| formula | symmetry | case | theory | remark | result | experiment |
|---|---|---|---|---|---|---|
| YCo3Ni2 | P6/mmm | spins parallel | SOGGA | - | volume 13.0 Å³ per atom | - |
| carbon dioxide (CO2) | P42/mnm | 1 GPa | r2SCAN+D3(BJ) | - | volume 12.9 Å³ per atom | CO2 (Pa-3) at ambient pressure: volume = 14.82 Å³/atom (150 K, diffraction) |
| Sr4CrFeO6 | C2/m | - | r2SCANh | doubtful: the step to a band edge, which was taken from another method's bands, may not hold here | theoretical band gap 1.54 eV | - |
| CsTiI3 | P63/mmc | - | LDA | doubtful: it includes the strain energy of another functional's geometry | energy of formation -1.54 eV per atom | - |